Simulation summary

| Compound | Symmetry | Case | Method | Remark | Calculated smallest valence-to-conduction band gap at the same k-point [eV] | measured |
|---|---|---|---|---|---|---|
| zinc tungstate | P2₁/c | (010) surface, 9.3 Å film | HISS | - | 5.359 | - |
| PbBi2S4 | R-3m | sheet, 2 layers | HISS+SOC | - | 0.974 | - |
| Ag2HgGeS3Te | Cm | (010) surface, 4.0 Å film | HISS | - | 2.944 | - |
| GeSi3 | I-42d | - | hybrid DFT (HSE06) | - | 1.189 | - |
| InAlBP₃ | P3m1 | - | DFT (r2SCAN) | - | 0.416 | - |
| LiSeAsS | Cm | (010) surface, 5.3 Å film | HSEsol | - | 1.724 | - |
| Ca₂GeS₄ | Fddd | (001) surface, 11.3 Å film | DFT (PBEsol) | - | 2.027 | - |
| KTlO₂ | R3̄m | (112̄0) surface, 6.9 Å film | HISS | - | 3.552 | - |
| FrYO₂ | P6₃/mmc | (112̄0) surface, 8.9 Å film | DFT (PBEsol) | - | 1.599 | - |
| Ga2Te5 | C2/m | - | PBEsol+D3(BJ) | - | 0.809 | Ga2Te5 (I4/m): smallest direct gap = 1.36 eV (film, optical absorption corrected for scattering) |
| CsLiMgS₂ | I4̄m2 | (100) surface, 4.2 Å film | HSEsol | - | 3.840 | - |
| Cs2SnCl6 | P-3m1 | (10-10) surface, 6.2 Å film | HISS | - | 5.030 | bulk Cs2SnCl6 (cubic vacancy-ordered perovskite, Fm-3m): optical gap = 4.4 eV (powder, optical absorption) |
| BaH₂TeO₂F₄ | Pmn2₁ | - | hybrid DFT (HSE06) | - | 6.525 | optical gap = 5.9 eV |
| ZrPbO₄ | I4₁/a | (110) surface, 5.5 Å film | SOGGA | - | 0.768 | - |
| Sr₂AuBi | - | (110)-oriented film, about 8 Å thick, with As for the outermost Bi | hybrid DFT (HSE06) | - | 0.627 | - |
| zirconium fluoride | P2₁/c | (001) surface, 11.5 Å film | WC | - | 4.825 | - |
| Ag2Al2SSe3 | C2 | - | evGW0@r²SCAN | - | 2.775 | - |
| Sb₆SSe₃Te₅ | Cm | - | DFT (LDA) | doubtful: the gap is so narrow that the bands may be crossed or inverted | 0.121 | - |
| ZnBr2 | I-42d | - | hybrid DFT (HSE06) | - | 4.681 | - |
| SrMg2Bi2 | C2/m | - | hybrid DFT (HSE06) | - | 0.540 | - |
| W₂SeTe₃ | Cm | two-dimensional structure, 1 layer | hybrid DFT (HSE06) | - | 1.601 | - |
| Janus SnSSe | P3m1 | sheet, 3 layers | DFT (LDA) | - | 0.935 | - |
| ThNAt | P4/nmm | two-dimensional structure, 1 layer | optB86b-vdW | - | 2.658 | - |
| Pb₂SeTe | I4₁/amd | (100) surface, 9.4 Å film | hybrid DFT (HSE06) | - | 1.044 | bulk PbSe0.5Te0.5 (alloy, Fm-3m): band gap = 0.3 eV (300 K, optical gap) |